Calculated properties

Calculations on TiPdGe (space group #189) (-1% uniaxial deformation along [11-20]) with r2SCAN meta-GGA yield a unit-cell parameter c of 3.738 Å, a density of 8.103 g/cm³, an average nearest-neighbor distance ⟨dNN⟩ of 2.553 Å, a minimum distance from Ge to its nearest neighbors of 2.465 Å, a maximum distance from Ge to its first-shell neighbors of 2.727 Å and a ⟨ε⊥⟩ of 0.364 %. Experimentally, unstrained TiPdGe (P-62m) has a = 6.603, c = 3.7 Å (293 K, diffraction). With DFT (PBEsol), we obtain for AuAs (space group #74) (remark: doubtful) a unit-cell parameter c of 4.235 Å. Calculations on CsIF6 (space group #148) (+1% equibiaxial strain in (10-10)) with r2SCAN meta-GGA yield a unit-cell parameter c of 8.288 Å, a density of 4.034 g/cm³, an average nearest-neighbor distance ⟨dNN⟩ of 2.137 Å, a minimum distance from F to its nearest neighbors of 1.998 Å, a maximum distance from F to its first-shell neighbors of 1.999 Å and an ε⊥ (normal to the (10-10) plane) of -0.381 %. With r2SCAN meta-GGA, we obtain for CoSn2 (space group #140) (+2.4% uniaxial deformation along [100]) a unit-cell parameter c of 5.394 Å, a density of 8.980 g/cm³, an average nearest-neighbor distance ⟨dNN⟩ of 2.707 Å, a minimum distance from Co to its nearest neighbors of 2.697 Å, a maximum distance from Co to its first-shell neighbors of 2.752 Å and a ⟨ε⊥⟩ of -0.486 %. When unstrained CoSn2 (I4/mcm) is measured, a = 6.365, c = 5.457 Å (diffraction). With r2SCAN meta-GGA, we obtain for θ-TaN (space group P-6m2) (-0.75% biaxial strain in the (10-10) plane) a unit-cell parameter c of 2.863 Å, a density of 15.20 g/cm³, an average nearest-neighbor distance ⟨dNN⟩ of 2.213 Å, a minimum distance from Ta to its nearest neighbors of 2.213 Å, a maximum distance from Ta to its first-shell neighbors of 2.223 Å and an ε⊥ (normal to the (10-10) plane) of 0.410 %. In experiments on unstrained TaN (P-6m2), a = 2.94, c = 2.89 Å (single crystal, single-crystal XRD). In experiments on unstrained TaN (hexagonal), the density is 13.7 g/cm³ (298 K). With r2SCAN meta-GGA, we obtain for CoSnF6 (space group R-3) a unit-cell parameter c of 13.82 Å, a density of 4.540 g/cm³ and an average nearest-neighbor distance ⟨dNN⟩ of 1.983 Å. In the lab, it shows a = 5.211, c = 13.933 Å (diffraction). Calculations on Hf3Ge3N8 (space group #166) (-1.5% equibiaxial strain in (11-20)) with r2SCAN meta-GGA yield a unit-cell parameter c of 15.11 Å, a density of 8.947 g/cm³, an average nearest-neighbor distance ⟨dNN⟩ of 2.020 Å, a minimum distance from Hf to its nearest neighbors of 1.997 Å, a maximum distance from Hf to its first-shell neighbors of 2.148 Å and an ε⊥ (normal to the (11-20) plane) of 1.377 %. With HSE06 hybrid DFT, we obtain for 2H-CuAlO2 (space group #194) (+1.6% equibiaxial strain in (10-10)) a unit-cell parameter c of 11.47 Å, a density of 4.989 g/cm³, an average nearest-neighbor distance ⟨dNN⟩ of 1.894 Å, a minimum distance from O to its nearest neighbors of 1.892 Å, a maximum distance from O to its first-shell neighbors of 1.930 Å and an ε⊥ (normal to the (10-10) plane) of -0.814 %. As measured, unstrained CuAlO2 (P63/mmc) has a = 2.863, c = 11.314 Å. As measured, unstrained CuAlO2 (rhombohedral, R-3m) has a density of 5.104 g/cm³ (X-ray). Calculations on ZnS (space group #156) (-1.5% equibiaxial strain in (10-10)) with HSE06 hybrid DFT yield a unit-cell parameter c of 24.71 Å, a density of 4.124 g/cm³, an average nearest-neighbor distance ⟨dNN⟩ of 2.332 Å, a minimum distance from S to its nearest neighbors of 2.330 Å, a maximum distance from S to its first-shell neighbors of 2.344 Å and an ε⊥ (normal to the (10-10) plane) of 1.239 %. In experiments on unstrained ZnS (wurtzite, P63mc), the density is 4.09 g/cm³ (natural mineral). Calculations on ZrS2 (space group P63mc) (+2% uniaxial strain along [11-20]) with HSE06+D3 yield a unit-cell parameter c of 12.05 Å, a density of 3.628 g/cm³, an average nearest-neighbor distance ⟨dNN⟩ of 2.550 Å, a minimum distance from Zr to its nearest neighbors of 2.550 Å, a maximum distance from Zr to its first-shell neighbors of 2.569 Å and a ⟨ε⊥⟩ of -0.381 %. In experiments on unstrained ZrS2 (hexagonal, P-3m1), the density is 3.82 g/cm³ (theoretical density). With r2SCAN meta-GGA, we obtain for Al2Se2Te (space group I41md) (-3% uniaxial strain along [100]) a unit-cell parameter c of 10.88 Å, a density of 3.970 g/cm³, an average nearest-neighbor distance ⟨dNN⟩ of 2.445 Å, a minimum distance from Te to its nearest neighbors of 2.553 Å, a maximum distance from Te to its first-shell neighbors of 2.571 Å and a ⟨ε⊥⟩ of 0.570 %. With r2SCAN meta-GGA, we obtain for BaPd2P2 (space group #139) (remark: doubtful: two programs disagree under PBEsol) a unit-cell parameter c of 11.84 Å.